Calculated properties

C4H8ClN5 (space group P-1) was studied in r2SCAN+rVV10, where its volume equals 9.4 Å3/atom. When it is measured, the volume is 9.85 Å³/atom (291 K, diffraction).
(NH4)2SnF6 (space group P-3m1) was studied in r2SCAN+rVV10, where its volume equals 8.5 Å3/atom.
Within r2SCAN meta-GGA, CaCd4 (space group Immm) is found to have a volume of 24.1 Å3/atom.
HfTi5 (space group P-62m) was studied in r2SCAN meta-GGA, where its volume equals 18.2 Å3/atom.